At the DFT-PBEsol level, triclinic GeSi7 [P1, no. 1] shows a calculated width of the largest electronic gap close to EF of 0.435 eV and a calculated E_gap (HOMO-LUMO) of 0.435 eV.

At the r2SCAN+rVV10 level, Pd substituting for Sc in rock-salt ScSe [Fm-3m] (1 in 16) shows a DOS within ~0.4 eV of EF of 0.570 states/eV per atom.

At the DFT-HSE06 level, tetragonal Al3In4N7 [I-4m2, no. 119] shows a calculated width of the largest electronic gap close to EF of 1.903 eV and a calculated E_gap (HOMO-LUMO) of 1.903 eV.

At the BEEF-vdW level, Li2SnS3 [C2/c] shows a calculated width of the largest electronic gap close to EF of 1.560 eV and a calculated E_gap (HOMO-LUMO) of 1.560 eV. Experiment gives it a band gap of 2.38 eV (monoclinic).

At the HSE12 level, a trigonal Sn4Pb2S3Se3(10-10) slab [P-3m1, no. 164] (10.8 Å thick layer) shows a calculated min. direct gap of 0.886 eV.

At the r2SCAN+SOC level, a neutral Pt interstitial in La2ScPt3Si4 [P-4m2] (30-atom cell, from the pure elements) (remark: doubtful: it includes the strain energy of another functional's geometry) shows a formation energy of 0.92 eV.

At the BEEF-vdW level, monoclinic Al4CuPtSr2 [Pm, no. 6] shows a calculated band gap of 0.00 eV.

At the DFT-HSE06 level, orthorhombic TlRb2Br3 [Immm, no. 71] shows a cell length a of 4.880 Å, a b of 6.888 Å, a c-axis length of 14.63 Å, a mass density of 4.154 g/cm^3, a ⟨dNN⟩ of 3.425 Å and a shortest nearest-neighbor distance of 3.405 Å.

According to DFT-PBEsol, an Al(W) center in 2H-tungsten(IV) selenide (sublattice concentration 1/8) (remark: doubtful: it includes the strain energy of another functional's geometry) has a substitutional energy of 2.55 eV.

At the r2SCAN+rVV10 level, the (010) surface of orthorhombic zinc metatitanate (ZnTiO3) [Cmc21, no. 36] (13.7 Å thick layer) shows a conduction band minimum below the vacuum level of 3.79 eV.

At the DFT-r2SCAN level, a tetragonal AlGa2MgCa(100) slab [I-4m2, no. 119] (8.5 Å thick layer) shows a WF of 3.83 eV.

At the DFT-PBEsol level, orthorhombic gadolinium manganite (remark: not the ground state) shows a magnetization M of 2.15 Bohr magnetons per atom.

At the DFT-PBEsol level, the (110) surface of Rb2TeO2F4 [C2/m] (20.7 Å film) shows an E_vac − E_VBM of 5.80 eV.

At the DFT (LDA) level, a tetragonal Au8Ir(110) slab [I4/mmm, no. 139] (12.2 Å thick layer) shows a DOS within ~0.2 eV of EF of 0.528 states/eV per atom.

At the r2SCAN+rVV10 level, hexagonal MoW2Te6 [P-6m2, no. 187] shows a cell length a of 3.538 Å and a c-axis length of 22.04 Å.

At the DFT (LDA) level, orthorhombic Al12Ru3Fe [Amm2, no. 38] (remark: doubtful: it includes the strain energy of another functional's geometry) shows a FeAl3–RuAl3 mixing energy (P42/mnm endmembers as reference) of 4.363 meV atom⁻¹.

According to DFT-PBEsol, orthorhombic In3Te [Pnma, no. 62] has a calculated band gap of 0.00 eV.

According to PBEsol+DMFT, a (001) slab of Sn6Pd4La (thickness ≈ 10 Å, indices referred to the ordered cell, Pb substituted for the outermost Sn) has a largest persistent d-electron local moment in the paramagnet of 0.000 μ_B, a largest unscreened (instantaneous) d-shell local moment of 0.702 μ_B and a mass enhancement factor of 1.007.

At the BEEF-vdW level, a monoclinic Al2Fe2La2C(010) slab [C2/m, no. 12] (6.3 Å thick layer) (remark: doubtful: it includes the strain energy of another functional's geometry) shows a surface formation energy of 1.62 J/m2.

According to r2SCAN-L, rhombohedral NiCo2FeSe6 [R3, no. 146] has a DOS within ~0.4 eV of EF of 0.631 states/eV per atom.

According to rMS-RPBEl, orthorhombic Ga4PdPt3Y2 [C222, no. 21] has a DOS within ~0.4 eV of EF of 0.517 states/eV per atom.

According to DFT-r2SCAN, a Hf(V) center in L12 Co3V (with 25% hafnium) has a cell length a of 3.525 Å, a ⟨dNN⟩ (dopant site, 12-fold coordination) of 2.560 Å and a change in average atomic volume of 4.274 %.

According to v2-sregTM, an atomically thin sheet of hexagonal niobium(IV) sulfide (NbS2) [P-6m2, no. 187] (2 ML) has a DOS within ~0.2 eV of EF of 0.908 states/eV per atom.

According to HISS, cubic GaIn3Se4 [Pm-3m, no. 221] has a mean atomic volume of 23.9 A^3/atom.

According to DFT-r2SCAN, a (101) slab of Co2Fe6N (thickness ≈ 8 Å, indices referred to the ordered cell, Ni substituted for the outermost Co) has a WF of 4.73 eV.

At the HSEsol level, a sheet of VSnPtSe6 [Cm] (1 layer) (remark: doubtful: this k-mesh is coarse for a metal) shows an E_vac − E_VBM of 5.80 eV.

According to DFT-PBEsol, a Ti(Cu) center in stannite-type SnHgCu2Se4 (sublattice concentration 1/8) has a substitutional energy of -0.42 eV.

According to DFT-PBEsol, a V(Si)^0 center (14-fold site) in orthorhombic TiHfSi4 [F222, no. 22] (36-atom supercell, referenced to the pure elements) has a formation energy of 2.60 eV.

According to BEEF-vdW, Cu substituting for Mo in La2MoO6 [I41/acd] (1 in 4) has a total spin moment per cell of 4.999 μ_B and a maximum local spin moment of 0.957 μ_B.

At the r2SCAN+D3(BJ) level, TaSiTe [P4/nmm] shows a DOS within ~0.2 eV of EF of 0.389 states/eV per atom.

According to DFT-PBEsol, α-wolfram has a mean atomic volume of 15.7 A^3/atom. When it is measured, the volume is 15.85 Å³/atom (diffraction).

According to DFT-PBEsol, a neutral O vacancy in Sr3LaFe4O12 [Im-3m] (40-atom cell) has a DOS within ~0.4 eV of EF of 0.354 states/eV per atom, a spin polarization near EF of -46.05 % and a maximum local spin moment of 2.705 μ_B.